Simulation summary

Calculations on the titanium tantalum silicide TiTaSi2 (space group Pmm2, no. 25) with WC (remark: doubtful: it includes the strain energy of another functional's geometry) yield an E_f of -0.4 eV atom⁻¹. With DFT-PBEsol, we obtain for hcp Au (space group P63/mmc) an average DOS within approximately ±0.2 eV of the Fermi level of 0.304 states/eV per atom and an average Fermi velocity of 12.61 10⁵ m/s. Calculations on the tungsten silicide WSi2 (space group P6/mmm, no. 191) with DFT-PBEsol yield an average DOS within approximately ±0.2 eV of the Fermi level of 0.420 states/eV per atom and a structural energy difference relative to the P6222 form of 623.8 meV/atom. Calculations on SrBaTi2O6 (space group P4/mmm) with rigid-ion Morse (force field) yield an elastic constant C44 of 126.5 GPa, a ν (Hill average) of 0.268, a longitudinal wave velocity of the polycrystalline aggregate of 7.175 km/s, a transverse elastic wave velocity in the polycrystal of 4.038 km/s and a ΘD (elastic) of 577.1 K. With WC, we obtain for RuNiCu2 (space group P4/mmm) an average DOS within approximately ±0.2 eV of the Fermi level of 1.361 states/eV per atom, an average Fermi velocity of 2.145 10⁵ m/s, a spin polarisation of the electronic states near the Fermi level of -47.15 % and a highest spin magnetic moment among all atomic sites of 0.717 μB. With DFT-PBE, we obtain for the La-Mn-Ru compound La2Mn9Ru5 (space group I-42m, no. 121) a highest spin magnetic moment among all atomic sites of 3.580 μB. Calculations on the cadmium manganese titanium oxide CdMnTi2O6 (space group R3, no. 146) (biaxially strained by +0.75% in the (0001) plane) with DFT-PBE yield a unit-cell parameter a of 5.264 Å, a lattice parameter c of 14.52 Å, a theoretical density of 5.134 g/cm3, a ⟨dNN⟩ of 1.951 Å, a minimum first-shell distance around Mn of 2.111 Å and a distance from manganese to the furthest atom in its first coordination sphere of 2.296 Å. With DFT-PBEsol, we obtain for the palladium selenide PdSe (space group P42/m, no. 84) an average DOS within approximately ±0.4 eV of the Fermi level of 0.259 states/eV per atom. Calculations on ReS2Se2Ti (space group P3m1, no. 156) (at the lattice parameters of SnReS2Se2) with r²SCAN+rVV10 yield an average DOS within approximately ±0.2 eV of the Fermi level of 0.566 states/eV per atom, a spin polarisation of the electronic states near the Fermi level of 41.29 % and a highest spin magnetic moment among all atomic sites of 0.407 μB. Calculations on monoclinic ZrO2 (space group P21/c) (+2% biaxial strain in the (001) plane) with HSE06@PBE yield a calculated minimum direct band gap of 5.561 eV. As measured, unstrained ZrO2 (monoclinic, P21/c) has a smallest direct gap of 5.3 eV (electron energy loss spectroscopy). With MACE-MPA-0+D3(BJ) (machine-learned potential), we obtain for PtS2Se2Ti (space group P2/m, no. 10) a lowest zone-centre optic mode frequency (negative when imaginary) of -75.43 1/cm. Calculations on the Re-Pd-Ag-In compound RePdAgIn (space group F-43m, no. 216) with MACE-MPA-0 (machine-learned potential) yield a lowest zone-centre optic mode frequency (negative when imaginary) of 79.31 1/cm.